DFT results

Compound; Symmetry; Functional; Remark; Result; observed
GdS₃Sc; Pnma, No. 62; DFT (r2SCAN); the magnetic order is undecided; "maximum on-site magnetic moment 6.97 μB; saturation magnetic polarisation Js 0.00 T; energy gain of the FM state over the most stable alternative spin configuration 0.0 meV per magnetic atom"; -
MoS₁₀Ta₄; Cm, No. 8; r²SCAN+rVV10; the magnetic order is undecided; "maximum on-site magnetic moment 0.33 μB; saturation magnetic polarisation Js 0.08 T; magnitude of the spin polarisation of the Fermi-level density of states 39 %; energy gain of the FM state over the most stable alternative spin configuration 0.0 meV per magnetic atom"; -
Fe₃Li₂O₈Sb; P6₃mc, No. 186; r²SCAN+U; -; "maximum on-site magnetic moment 3.95 μB; saturation magnetic polarisation Js 0.00 T; energy gain of the FM state over the most stable alternative spin configuration -22 meV per magnetic atom"; -
ordered W₀.₁₂₅Mo₀.₈₇₅P₂O₇; P1̄, No. 2; r²SCAN+U; the magnetic order is undecided; "maximum on-site magnetic moment 1.15 μB; saturation magnetic polarisation Js 0.09 T; energy gain of the FM state over the most stable alternative spin configuration -2 meV per magnetic atom"; -
YVO3; Pnma; r²SCAN+U+rVV10; -; maximum on-site magnetic moment 1.52 μB; ordered moment 1.6 μB (distorted perovskite, below 71 K, for V, neutron scattering)
Co23Rh24AuAs24; Pm; DFT (r2SCAN); the magnetic order is undecided; "maximum on-site magnetic moment 1.05 μB; saturation magnetic polarisation Js 0.23 T; magnitude of the spin polarisation of the Fermi-level density of states 48 %; energy gain of the FM state over the most stable alternative spin configuration 3 meV per magnetic atom"; -
Nb₂O₆Sc; P2₁/c, No. 14; DFT (r2SCAN); -; "maximum on-site magnetic moment 0.31 μB; saturation magnetic polarisation Js 0.11 T; magnitude of the spin polarisation of the Fermi-level density of states 72 %; energy gain of the FM state over the most stable alternative spin configuration 13 meV per magnetic atom"; -
Cl₂NiO₈; R3̄, No. 148; rev-vdW-DF2; the magnetic order is undecided; "maximum on-site magnetic moment 1.57 μB; saturation magnetic polarisation Js 0.16 T; energy gain of the FM state over the most stable alternative spin configuration 0.0 meV per magnetic atom"; -
NaNi₃O₅; Pnma, No. 62; DFT (r2SCAN); -; "maximum on-site magnetic moment 1.46 μB; saturation magnetic polarisation Js 0.00 T; energy gain of the FM state over the most stable alternative spin configuration -31 meV per magnetic atom"; -
O₁₂Pu₆Ta; R3̄, No. 148; DFT (r2SCAN); the magnetic order is undecided; "maximum on-site magnetic moment 4.19 μB; saturation magnetic polarisation Js 1.21 T; magnitude of the spin polarisation of the Fermi-level density of states 100 %; energy gain of the FM state over the most stable alternative spin configuration 9 meV per magnetic atom"; -
B₂Mn₅Si; I4/mcm, No. 140; DFT (PBEsol); -; "maximum on-site magnetic moment 1.27 μB; saturation magnetic polarisation Js 1.00 T; magnitude of the spin polarisation of the Fermi-level density of states 18 %; energy gain of the FM state over the most stable alternative spin configuration 18 meV per magnetic atom"; saturation moment per atom 0.7662 μB (polycrystal, 5 K, SQUID magnetometry)
Sn₄Ti₆Zr; R3̄m, No. 166; r²SCAN+rVV10; the magnetic order is undecided; "maximum on-site magnetic moment 0.70 μB; saturation magnetic polarisation Js 0.00 T; magnitude of the spin polarisation of the Fermi-level density of states 0.00 %; energy gain of the FM state over the most stable alternative spin configuration -4 meV per magnetic atom"; -
GaOY₃; Pnma, No. 62; r²SCAN+rVV10; -; "maximum on-site magnetic moment 0.13 μB; saturation magnetic polarisation Js 0.14 T; magnitude of the spin polarisation of the Fermi-level density of states 31 %"; -
Ir₂O₇Sr₂; Fd3̄m, No. 227; DFT (r2SCAN); -; "maximum on-site magnetic moment 0.18 μB; saturation magnetic polarisation Js 0.08 T; magnitude of the spin polarisation of the Fermi-level density of states 59 %; energy gain of the FM state over the most stable alternative spin configuration 14 meV per magnetic atom"; -
Co₂Fe₂Ge; R3̄m, No. 166; DFT (r2SCAN); -; "maximum on-site magnetic moment 2.85 μB; saturation magnetic polarisation Js 1.72 T; magnitude of the spin polarisation of the Fermi-level density of states 24 %; energy gain of the FM state over the most stable alternative spin configuration 133 meV per magnetic atom"; -
Co₈Ni₂₃Os; P4/mmm, No. 123; DFT (r2SCAN); -; "maximum on-site magnetic moment 2.08 μB; saturation magnetic polarisation Js 1.11 T; magnitude of the spin polarisation of the Fermi-level density of states 69 %; energy gain of the FM state over the most stable alternative spin configuration 56 meV per magnetic atom"; -